Pb₃ZnS₃Te (R3m, #160) by r2SCAN+rVV10 => formation enthalpy -0.59 eV atom⁻¹
Cd₂SiTe₄ (I-42m, #121) by GAM => formation enthalpy -0.24 eV atom⁻¹
La2Au4ZnGaIn2 (C222) by PBEsol => formation enthalpy -0.59 eV atom⁻¹
CuPtSn₈ (C222, #21) by HSE06 => formation enthalpy -0.10 eV atom⁻¹
GaB₄P₄Sb (Imm2, #44) by r²SCAN => formation enthalpy -0.15 eV atom⁻¹
Zn₄SSeTe₂ (Cm, #8) by PET-OMat-S (machine-learned potential) => formation enthalpy -0.57 eV atom⁻¹
ZnCdAl₂Br₈ (P1, #1) by LDA => formation enthalpy -1.37 eV atom⁻¹
AgRhSe2 (R-3m) by HSE06 => formation enthalpy -0.41 eV atom⁻¹
magnesium orthosilicate (P-3m1, #164) by r2SCAN+D3(BJ) => formation enthalpy -3.06 eV atom⁻¹ [lab value: Mg2SiO4 (Pnma): formation enthalpy = -2174 kJ/mol (298 K)]
InSb₃STe₅ (Cm, #8) by optB88-vdW (remark: doubtful: it includes the strain energy of another functional's geometry) => formation enthalpy -0.18 eV atom⁻¹
PbCdSn₂Se₄ (C2/m, #12) by PET-OMat-S (machine-learned potential) => formation enthalpy -0.47 eV atom⁻¹
D022 TaPd₃ (I4/mmm, #139) by RPA@r2SCAN => formation enthalpy -0.52 eV atom⁻¹ [lab value: formation enthalpy = -144.4 kJ/mol (direct synthesis calorimetry at 1473 K)]
AuCuCl6 (R-3) by PBEsol => formation enthalpy -0.30 eV atom⁻¹
Nb₂Cr₃Mo (R-3m, #166) by r²SCAN => formation enthalpy 0.16 eV atom⁻¹
IrPt (Pmma, #51) by PBEsol => formation enthalpy 0.19 eV atom⁻¹
Heusler MgPd₂In by rVV10 => formation enthalpy -0.63 eV atom⁻¹
MgAl2F8 (C2/m) by r2SCAN+D3(BJ) (remark: doubtful) => formation enthalpy -3.73 eV atom⁻¹
Zr₂TiNbN₄ (P3m1, #156) by r²SCAN => formation enthalpy -1.68 eV atom⁻¹
LaAu2B2C (I4/mmm) by PBEsol => formation enthalpy -0.28 eV atom⁻¹
Au2CdSiSe4 (I-42m) by PET-OMAD-S (machine-learned potential) => formation enthalpy -0.18 eV atom⁻¹
Y₆Mg₂AlIn₃ (I4mm, #107) by r2SCAN-L (remark: doubtful: it includes the strain energy of another functional's geometry) => formation enthalpy -0.40 eV atom⁻¹
Cu₃BiS₄ (I-42m, #121) by PBEsol => formation enthalpy -0.25 eV atom⁻¹
SbP₃S₂Se₄ (Cm, #8) by LDA => formation enthalpy -0.11 eV atom⁻¹
ordered Hf₀.₅Ti₀.₅Se₂ (P2/m, #10) by SevenNet-0 (machine-learned potential) (remark: doubtful: it includes the strain energy of another functional's geometry) => formation enthalpy -1.23 eV atom⁻¹